Simulation summary

Hg<sub>4</sub>BeSe<sub>5</sub> in No. 82 | GW (G0W0@HSE06) | theoretical minimum vertical band gap: 0.698 eV
ordered Mg<sub>0.2</sub>Zn<sub>0.8</sub>S in No. 160, on the lattice of MgCd4S5 | r2SCAN+rVV10 | theoretical minimum vertical band gap: 1.915 eV
moganite (SiO<sub>2</sub>), +3% biaxial strain in the (100) plane | DFT-HSE06 (remark: doubtful) | theoretical minimum vertical band gap: 7.780 eV | strain energy: 4.118 meV atom⁻¹ | mean in-plane stress σ<sub>∥</sub> (positive = tensile): 1.888 GPa [experimental value: unstrained SiO2 (P42/mnm): optical gap = 8.75 eV (single crystal, 290 K, optical absorption threshold)]
SnLa<sub>2</sub>MgO<sub>6</sub> in No. 148, +1.6% uniaxial strain along [0001] | HISS | theoretical minimum vertical band gap: 7.406 eV | strain energy: 2.330 meV atom⁻¹ | uniaxial stress σ (positive in tension): 3.621 GPa
Rb2KInBr4 in P2/m, +2% axial strain in the [001] direction | DFT-HSE06 | theoretical minimum vertical band gap: 3.983 eV
Zn<sub>6</sub>S<sub>4</sub>SeTe in No. 156 | r2SCAN+D4 | theoretical minimum vertical band gap: 0.721 eV
ordered In<sub>0.2</sub>Ga<sub>0.8</sub>P<sub>0.6</sub>As<sub>0.4</sub> in No. 160 | PBE0 | theoretical minimum vertical band gap: 2.254 eV
TlKH<sub>2</sub>Br<sub>4</sub> in No. 97 | DFT-PBEsol | theoretical minimum vertical band gap: 3.446 eV